DFT results

ZrSnS4 (space group P-3m1), neutral S-on-Sn antisite, 24-atom cell
functional: r2SCAN+rVV10
theoretical widest gap near the Fermi level: 1.068 eV
theoretical gap between filled and empty levels: 1.068 eV

(10-10) wurtzite cadmium selenide surface, d$_{slab}$ = 3.7 Å
functional: HSE06@PBE
ionization potential: 6.13 eV
expt.: CdSe (P63mc): ionisation energy = 6.65 eV

ordered AlAs$_{0.8}$Sb$_{0.2}$ (space group I-4m2)
functional: GGA-PBEsol
elastic Debye temperature: 354.4 K

Hf5ZrTiN7 (space group Cm), neutral N vacancy (site 7 of 7), 42-atom cell, from the pure elements
functional: r2SCAN meta-GGA
remark: doubtful
defect formation energy: 3.17 eV

WGe2 (space group I4/mmm), (001) surface, 12.3 Å film
functional: GGA-PBEsol
surface energy: 1.83 J/m²

barium calcium ruthenium oxide BaCaRu2O6 (space group Fm-3m)
functional: RPBE
density of states within about 0.4 eV of the Fermi level: 0.550 states/eV per atom
spin polarisation near the Fermi level: -2.60 %
largest spin moment on one atom: 1.102 μB

(11-20) MgSSeZn surface (space group R3m), d$_{slab}$ = 8.0 Å
functional: GGA-PBEsol
ionization potential: 6.02 eV

Ga$_{6}$Se$_{5}$Te, nanosheet
functional: BLYP
theoretical band gap: 1.52 eV

hexagonal germania, Ga-on-Ge substitution (Ga$_\text{Ge}$), doped with 16.7% gallium
functional: WC
net spin moment of the cell: 1 μB

GeSSnTe (space group R3m)
functional: revPBE
theoretical widest gap near the Fermi level: 0.443 eV
theoretical gap between filled and empty levels: 0.443 eV

GaTaTe4 (space group P2/m), sheet, 1 layer
functional: PBE+D3(BJ)
energy of formation: -0.05 eV per atom

(100) AlIn$_{2}$P$_{3}$ surface (space group I-4m2), d$_{slab}$ = 8.1 Å
functional: LAK
ionization potential: 5.73 eV

(100) AlIn$_{2}$Sb$_{3}$ surface (space group I-4m2), d$_{slab}$ = 4.6 Å
functional: r2SCAN meta-GGA
mean distance to the nearest neighbour: 2.717 Å
distance between the film's outermost nuclei: 3.462 Å
shortest distance between two atoms: 2.622 Å

(11-20) Al$_{2}$AsBi surface (space group R3m), d$_{slab}$ = 6.3 Å
functional: PBE+D3
work function: 4.57 eV

(110) rock-salt lanthanum monoselenide surface (space group Fm-3m), d$_{slab}$ = 6.4 Å
functional: GGA-PBEsol
theoretical band gap: 0.00 eV
expt.: bulk LaSe (NaCl type, Fm-3m): band gap = 0 eV (a metal, no gap)

InSb$_{3}$Te$_{6}$ (space group Cm)
functional: PBE+D3
volume: 32.6 Å³ per atom

orthorhombic magnesium germanium nitride (space group Pna2$_{1}$), C-on-N substitution (C$_\text{N}$) (site 2 of 2), 1-in-16 replacement
functional: PBEsol+D3(BJ)
theoretical widest gap near the Fermi level: 1.966 eV
theoretical gap between filled and empty levels: 0.580 eV
expt.: MgGeN2 (Pna21): band gap = 4.28 eV (film, optical transmittance)

S$_{4}$TiV (space group P2/m), nanosheet, 1 layer thick
functional: DFT-LDA
work function: 5.80 eV

Ga$_{3}$InS$_{2}$Se$_{2}$ (space group P3m1), Ge-on-In substitution (Ge$_\text{In}$), 1-in-4 replacement
functional: MACE-MPA-0+D3(BJ) (machine-learned potential)
substitution energy: 0.71 eV

W3Mo (space group R-3m), (0001) surface, 3.7 Å film
functional: PET-OMat-S (machine-learned potential)
surface energy: 3.22 J/m²

RuFe3C4 (space group R3)
functional: vdW-DF-cx
theoretical band gap: 0.24 eV

(11-20) C$_{3}$Ge$_{2}$Si$_{4}$Sn surface (space group R3m), d$_{slab}$ = 5.3 Å
functional: r2SCAN meta-GGA
work function: 4.63 eV

(010) AsGaIn$_{2}$P$_{2}$ surface (space group Imm2), d$_{slab}$ = 6.1 Å
functional: GGA-PBE
remark: doubtful: it includes the strain energy of another functional's geometry
surface energy: 0.65 J/m²

wurtzite FH$_{4}$N, O-on-F substitution (O$_\text{F}$), doped with 25% oxygen
functional: HSE06+D3(BJ)
theoretical widest gap near the Fermi level: 4.664 eV
theoretical gap between filled and empty levels: 0.600 eV
net spin moment of the cell: 1 μB
largest spin moment on one atom: 0.686 μB

MoTe2, sheet
functional: GGA-PBE
ionization potential: 4.87 eV

Hg2SSe (space group P3m1)
functional: DFT-LDA
remark: doubtful: it includes the strain energy of another functional's geometry
energy of formation: -0.20 eV per atom

(010) ordered InAs$_{0.5}$Sb$_{0.5}$ surface (space group Cm), d$_{slab}$ = 11.4 Å
functional: GGA-PBE
work function: 4.28 eV

bismuth telluride, nanosheet
functional: PBE+rVV10L
ionization potential: 5.47 eV

(10-10) wurtzite gallium nitride surface (space group P6$_{3}$mc), d$_{slab}$ = 5.5 Å
functional: GGA-PBEsol
theoretical band gap: 1.92 eV
expt.: bulk GaN (2H, P63mc): band gap = 3.39 eV (300 K)

Nb$_{5}$S$_{2}$Te$_{2}$ (space group C2/m)
functional: GGA-PBEsol
density: 7.806 g/cm³
mean distance to the nearest neighbour: 2.568 Å
lattice constant a: 13.62 Å
lattice constant b: 3.434 Å
lattice constant c: 9.463 Å
β of the conventional cell: 131.1 °

(111) δ′-Al$_{3}$Li surface (space group Pm-3m), d$_{slab}$ = 6.9 Å
functional: LDA (VWN)
remark: doubtful: it includes the strain energy of another functional's geometry
surface energy: 0.94 J/m²

ordered Mg$_{0.5}$Zn$_{0.5}$O (space group R3m), neutral Mg vacancy defect (Vac$_\text{Mg}$), 28-atom supercell, elemental reference states
functional: r2SCAN meta-GGA
remark: doubtful: it includes the strain energy of another functional's geometry
defect formation energy: 8.96 eV